Computed values

v2-sregTM run on NaO2I (space group C2/c) finished: direction-averaged hole mass mh (harmonic mean) = 3.108 m₀
r²SCAN+D3(BJ) run on H6SeSBr2 (space group R3m), +1% biaxial strain in the (0001) plane (remark: doubtful: it relaxed to a cell whose proportions differ from the given one's by over 8%) finished: direction-averaged hole mass mh (harmonic mean) = 0.862 m₀, strain-induced change in total energy = 0.306 meV atom⁻¹, half-trace of the in-plane stress tensor (compression negative) = 0.348 GPa
rMS-RPBEl run on Ni2AgS4 (nickel silver sulfide) (space group P2/m) finished: calculated band gap = 0.00 eV
PBEsol run on CsSbN2 (space group Fd-3m) (remark: doubtful: two programs disagree under PBEsol) finished: atomic volume = 21.7 Å^3/atom
HSE06 run on ScRhIn5 intermetallic (space group P4/mmm) (remark: doubtful: it includes the strain energy of another functional's geometry) finished: formation energy per atom = -0.48 eV atom⁻¹
r²SCANh run on Mg2HfZrN4 (magnesium hafnium zirconium nitride) (space group P2/m), +2% (001) biaxial strain finished: calculated direct gap Eg,dir = 2.118 eV
BLYP run on Ag2FeGeSe4 (space group Pmn21) (remark: not the ground state) finished: calculated band gap = 0.00 eV
HSE06 run on AuPF6 (space group Fm-3m) (remark: doubtful: it includes the strain energy of another functional's geometry) finished: formation energy per atom = -2.12 eV atom⁻¹
LDA run on MgY2SiO6 (space group R-3) finished: calculated direct gap Eg,dir = 5.175 eV
PBEsol run on BaOsGeO6 (space group P312) finished: atomic volume = 14.4 Å^3/atom
HSE06 run on HgZn2Cd2STe4 (space group P1), P1 order with 56% unlike pairs finished: calculated band gap = 1.42 eV
HSE06 run on scheelite SrWO4 (space group I41/a), -3.6% biaxial strain in the (110) plane, other dimensions held finished: calculated band gap = 6.02 eV
vdW-DF-cx run on RuGaO4 (ruthenium gallium oxide) (space group P2_1/c) finished: mean density of states in a window of roughly ±0.4 eV centred on EF = 0.600 states/eV per atom, spin polarization near EF = -7.30 %, highest spin magnetic moment among all atomic sites = 0.400 μB
HSE06+D3 run on CH3SiNO (space group Pnma), +1% (001) biaxial strain finished: a-axis length = 8.017 Å, lattice constant b = 6.646 Å, unit-cell edge length c = 6.967 Å, density ρ = 1.308 g/cc, nearest-neighbor distance averaged over all atoms = 1.348 Å, shortest N nearest-neighbour distance = 1.192 Å; vs experimental value: CH3SiNO (Pnma): a = 7.96, b = 6.52, c = 7.1 Å (single crystal, 138 K, single-crystal X-ray diffraction, on the paper's own axes)
MACE-MPA-0 (machine-learned potential) run on Cu10AlPt intermetallic (space group P-62m) finished: formation energy per atom = -0.10 eV atom⁻¹
PET-OMat-S (machine-learned potential) run on NaNi2In2 intermetallic (space group C2/m) finished: formation energy per atom = 0.00 eV atom⁻¹